Computed values

Within an optimally tuned hybrid with spin-orbit coupling, tetragonal Al2BiP (space group I-42d, #122) is found to have a computed band-gap energy of 1.31 eV. NaInO2 (space group R-3m) was studied in DFT-HSE06, where its computed band-gap energy equals 3.59 eV. In experiments on it, the optical gap is 3.85 eV (from a Tauc plot, at an unstated temperature, by diffuse reflectance, on a powder).